## ZrFe3Ge2 (space group Pnma)
r2SCAN meta-GGA results
remark: the magnetic order is undecided
magnetic moment: 0.00 μ_B/atom

## ordered NiGe0.5Si0.5 (space group P21/m), Cl_i
r2SCAN meta-GGA results
remark: sensitive to the k-mesh, with the framework broken
binding energy for single-Cl insertion: -3.84 eV

## Y5SnSe4 (space group I4/m)
r2SCAN+rVV10 results
computed Eg: 0.00 eV

## Hf20Si16C (space group C2), ISPIN = 1
r2SCAN meta-GGA results
density: 10.42 g/cc
E_coh: 6.44 eV per atom
density of states at the Fermi level: 0.375 per eV per atom

## Sc2AsS (space group R-3m), Cl_i
r2SCAN meta-GGA results
binding energy for single-Cl insertion: -1.93 eV
V(host + one Cl atom) − V(host): 36.5 Å^3
ΔM_tot of the cell on adding one Cl atom: 0.00 μ_B

## ScMnPt2 (space group I4/mmm)
r2SCAN meta-GGA results
largest atomic magnetic moment: 4.20 μ_B
saturation magnetization: 0.82 T
magnitude of the spin polarization at the Fermi level: 10 %
min(E_non-FM) − EFM: 24 meV per magnetic atom

## LiSrP (space group P63/mmc)
r2SCAN meta-GGA results
shear modulus μ: 40 GPa
Young modulus: 93 GPa

## TiW7 (space group Im-3m), B_i
r2SCAN meta-GGA results
binding energy for single-B insertion: -1.49 eV
V(host + one B atom) − V(host): 10.9 Å^3
ΔM_tot of the cell on adding one B atom: 0.00 μ_B

## Ti3Cu4 (space group I4/mmm)
r2SCAN meta-GGA results
remark: the magnetic order is undecided
magnetic moment: 0.00 μ_B/atom

## BaSeF (space group Cmce)
HSEsol results
computed Eg: 1.91 eV

## BaMn2Ge2 (space group I4/mmm)
r2SCAN meta-GGA results
computed Eg: 0.00 eV

## BaIrGe3 (space group I4mm), (001) surface
the study of adsorption in HSE06+D4 (starting from r2SCAN's structures) results
C* adsorption energy ΔE_ads (hybrid DFT, HSE06+D4): 2.98 eV

## rhombohedral LiNbO3 (space group R3c)
r2SCAN meta-GGA results
ΔHf: -2.81 eV per atom
observed: formation enthalpy -1338 kJ/mol

## γ-CoV2O6 (space group P-1)
r2SCAN+U results
remark: the magnetic order is undecided
magnetic moment: 0.33 μ_B/atom
observed: saturation moment per atom 0.3222 μB (powder, in a saturating field, 2 K, magnetisation isotherm)

## cubic SrTiO3
r2SCAN meta-GGA results
density: 5.11 g/cc
energy relative to the most stable decomposition products: -46 meV per atom
E_coh: 6.45 eV per atom
observed: density 5.18 g/cm³ (cubic perovskite, 298 K)

## ordered InAs0.5P0.5 (space group P-4m2)
r2SCAN+rVV10 results
lowest antisite pair formation energy: 3.22 eV

## CaGeN (space group R-3m)
r2SCAN meta-GGA results
shear modulus μ: 35 GPa
Young modulus: 90 GPa

## AgMg2InTe4 (space group I-42m)
r2SCAN meta-GGA results
ΔHf: -0.71 eV per atom

## Ag18RhN6Se5O18 (space group P1)
r2SCAN meta-GGA results
shear modulus μ: 11 GPa
Young modulus: 31 GPa

## Ni2SiO4 (space group Fd-3m), (2 1 1) surface
r2SCAN+U results
E_surf: 2.04 J/m²

## ZnInGaO4 (space group P21/m), (0 0 1) surface
HSE06, as a correction to r2SCAN+rVV10 results
HSE06 ionization potential: 7.45 eV
EA (HSE06): 4.61 eV

## Ti5Nb2Mo5 (space group C2/m)
r2SCAN meta-GGA results
compression modulus: 181 GPa

## Ra2SiS4 (space group Pnma)
r2SCAN meta-GGA results
density: 5.16 g/cc
energy relative to the most stable decomposition products: -61 meV per atom
E_coh: 4.62 eV per atom

## Cu2Se3 (space group Fdd2)
r2SCAN meta-GGA results
density: 5.71 g/cc
energy relative to the most stable decomposition products: 99 meV per atom
E_coh: 3.14 eV per atom
density of states at the Fermi level: 0.35 per eV per atom